Computed values

Compound  Symmetry  System  Functional  Remark  Theoretical electronic band gap [eV]  measured
rhombohedral potassium lutetium sulfide (KLuS2)  R-3m  -3% (10-10) biaxial strain  HSE06@PBE  -  3.17  KLuS2 (R-3m): optical gap = 4.03 eV (at room temperature, by photoluminescence excitation, on Eu-doped single-crystalline platelets)
hexagonal scandium vanadium arsenide (ScV3As5)  P-62m  -  PBEsol  -  0.00  -
orthorhombic Hf1 O4 Si1  Cmmm  at 6 gigapascals  PBE0@PBE  -  4.48  Hf1 O4 Si1 (amorphous) at ambient pressure: band gap = 6.0 eV
HgZnOSe  P3m1  -  PBEsol  -  0.00  -
cubic ordered Ge0.5Si0.5O2  F-43m  at the lattice parameters of ZrSiO4  HSE06  -  3.27  -
willemite-II Si3N4  I-43d  uniaxial [001] strain of +1.5%  HSE06@PBE  -  5.50  unstrained Si3N4 (amorphous): band gap = 5.0 eV (298 K)
trigonal Pt3 S6 Se2 Ti1  P3m1  -  GFN1-xTB (tight binding)  -  0.00  -
orthorhombic NbAg intermetallic  Pmma  -  r2SCAN  -  0.00  -
rhombohedral Ge1 Sb2 Se4  R3m  -  HSE06  doubtful: the step to a band edge, which was taken from another method's bands, may not hold here  0.16  -
orthorhombic ordered CsSnBr1.5I1.5  Pmmm  +0.75% (001) biaxial strain  HSE06@PBE  -  1.02  unstrained CsSnBr1.5I1.5 (alloy, Pm-3m): band gap = 1.56 eV (diffuse reflectance)
trigonal C4 Mo1 Si3  P3m1  sheared by +2.25% between the [11-20] and [1-100] axes  r2SCAN  -  0.00  -
tetragonal Ge1 Hf1 N2  P4/nmm  -  LDA  -  0.00  -
Si  -  -  HSE06  -  1.29  band gap = 1.11 eV (cubic)
orthorhombic titanium vanadium oxide (TiVO4)  Cmmm  -  r2SCAN+rVV10  -  0.00  -
TiNb3Ru4  P4/mmm  -  r2SCAN  -  0.00  -
cubic strontium copper tungsten sulfide (Sr2CuWS6)  Fm-3m  -  PBE  -  0.00  -
InGaO3  R32  -1.5% biaxial strain in the (10-10) plane  PBEsol  -  1.40  unstrained InGaO3 (β-Ga2O3 type, C2/m): band gap = 3.3 eV (approximate)
Ge1 Sb2 Se1 Te3  -  two-dimensional crystal  PBE  -  0.28  -
tetragonal As1 In3 Sb2  I-4m2  -0.75% (100) biaxial strain  LAK  -  0.27  -
rhombohedral ordered Cd0.5Hg0.5S0.5Se0.5  R3m  -4.5% biaxial strain in (0001), no Poisson relaxation  HSE06  -  0.90  -
trigonal Ge2 Mg1 O5 Si1  P3m1  at 0.5 gigapascals  optB86b-vdW  doubtful: the gap is so narrow that the bands may be crossed or inverted  0.11  -
tetragonal ordered Sr0.5Ca0.5TiO3  I-42m  -  optB88-vdW  -  2.14  -
orthorhombic Ge2 Si2 Ti3 V1  Pmmm  -  PBEsol  -  0.00  -
trigonal I1 Mg1 P1 Zn1  P3m1  +0.8% (0001) biaxial strain  PBEsol  -  0.74  -
rhombohedral lead titanium oxide (PbTiO3)  R3m  at the lattice parameters of BaTiO3  HSE06  -  3.81  -
CdI2-type HfSe2  -  at 1 gigapascals  PBE+D3(BJ)  doubtful: the gap is so narrow that the bands may be crossed or inverted  0.09  HfSe2 (CdI2-type layered hexagonal, P-3m1) at ambient pressure: band gap = 1.22 eV (single crystal, 300 K, optical absorption)
trigonal bismuth oxide (Bi2O3)  P-3m1  at 1.5 gigapascals  PBE0@PBE  -  2.70  Bi2O3 (α, monoclinic, P21/c) at ambient pressure: band gap = 2.85 eV
hexagonal palladium nickel silicide (PdNiSi)  P-62m  -  LAK  -  0.00  -
Al8Te4Se3S  P3m1  -1.2% biaxial strain in the (0001) plane  HSE06@PBE  -  1.61  -
B2 CoFe  Pm-3m  +2.4% uniaxial deformation along [001], cell otherwise fixed  PBE  -  0.00  unstrained CoFe (phase not stated): band gap = 0 eV (metallic, no gap)
monoclinic ordered Sn0.25Ge0.75Se0.75Te0.25  Pm  -1.5% (001) biaxial strain  HSE06  -  0.62  -
tetragonal O8 Sc1 Si2 Ta1  I-4m2  uniaxial [001] strain of -2%  HSE06  -  5.25  -